Compound, Symmetry, System, Theory, Remark, Result, observed
MgGa2Al2, "I4/mmm, #139", -, DFT-PBEsol, -, formation energy per atom 0.0 eV/atom, -
Cl3F, "Cmc21, #36", at a pressure of 4 GPa, r2SCAN+D3(BJ), without LO-TO splitting, highest-frequency Γ mode without LO–TO splitting 522 cm-1, -
BaPbNb2O6, "Fm-3m, #225", at a pressure of 7.5 GPa, SOGGA, without LO-TO splitting, highest-frequency Γ mode without LO–TO splitting 784 cm-1, -
Mg2Cd3S4Se, "Imm2, #44", -, DFT-PBEsol, -, static εr 9, -
TiAuZn, "P63/mmc, #194", -, MS2, doubtful: it includes the strain energy of another functional's geometry, formation energy per atom -0.4 eV/atom, -
B5N3P2, "Imm2, #44", -, PET-MAD-S 1.6 (machine-learned potential), -, wavenumber of the lowest-lying optical phonon at the Brillouin zone centre (negative if imaginary) 281.4 cm-1, -
CaMg3Se4, "Cm, #8", -3.6% uniaxial deformation along [010], vdW-DF3-opt1, -, calculated Eg 2.4 eV, -
HgInPSe, "R3m, #160", -, DFT (r2SCAN), -, average volume per atom 27 Å^3/atom, -
purple plague (AuAl2), "Fm-3m, #225", (111) in-plane biaxial strain of -1%, DFT-PBEsol, -, average volume per atom 18 Å^3/atom, unstrained AuAl2 (Fm-3m): volume = 18.00 Å³/atom (diffraction)
NaAgPbCdCl6, R3, -, SOGGA, -, mean electronic dielectric constant ε∞ 3.885; static refractive index n(0) averaged over directions 1.971; birefringence n∥ − n⊥ relative to the optic axis -0.007, -
YAlI4, "C2/m, #12", -, r2SCAN+rVV10, -, avg. NN distance at the Al site (6 neighbors) 3.229 angstrom, -
Y3AlO, "Pm-3m, #221", -, DFT (r2SCAN), -, electron-phonon coupling constant λ 0.441; electronic MFP λe (T = 300 K) 4.989 nm, -